Calculated properties

DFT-r2SCAN predicts that Pd3Ta (Pm-3m) (on the lattice of TaRh3) has a lowest optical phonon at the zone centre (negative if imaginary) of 126.6 cm⁻¹.

DFT-PBEsol predicts that a two-dimensional crystal of W2VS3Se3 (on the lattice of NbW2S3Se3) (remark: doubtful) has a work function of 5.51 eV.

DFT-r2SCAN predicts that a sheet of InGaSe2 (+0.75% biaxial strain in its plane) has a mean electron effective mass of 0.17 m_e.

PET-OMat-S (machine-learned potential) predicts that NiRuZr2Si2 (R-3m) has a bulk modulus of 132 GPa.

DFT (LDA) gives rock-salt GeTe a volume of 25.4 Å³/atom. When it is measured, the volume is 27.16 Å³/atom (diffraction).

DFT-PBEsol gives RhPt (R-3m) (+1.6% biaxial strain in the (0001) plane, other dimensions held) a density of states within about 0.2 eV of the Fermi level of 1.726 states/eV per atom, a mean Fermi velocity of 4.171 10⁵ m/s, an energy relative to the unstrained cell of 14.06 meV/atom and a mean in-plane stress, positive in tension of 9.665 GPa.

DFT-PBEsol gives Ni3CoSi4 (R3) (-0.5% biaxial strain in the (0001) plane) a lattice constant a of 6.260 Å, a lattice constant c of 7.686 Å, a density of 6.633 g/cm³, a mean distance to the nearest neighbour of 2.326 Å, a shortest distance from Ni to its first shell of neighbours of 2.332 Å and a longest distance from Ni to its first shell of neighbours of 2.744 Å.

r²SCAN+rVV10 gives SnCdZnO3 (P4mm) a theoretical band gap of 0.00 eV.

DFT-r2SCAN predicts that SiC (P63/mmc) (remark: doubtful: it includes the strain energy of another functional's geometry) has an energy relative to the R3m structure of 861.0 meV/atom.

DFT-PBEsol predicts that MoB (I41/amd) (+1% uniaxial strain along [110]) has a mean transverse strain of -0.207 %.

DFT-PBEsol predicts that NiRu3 (P-6m2) (+1% biaxial strain in the (0001) plane) has a volume of 12.9 Å³/atom.

DFT-r2SCAN predicts that HgCdTe2 (R3m) has a volume of 35.4 Å³/atom.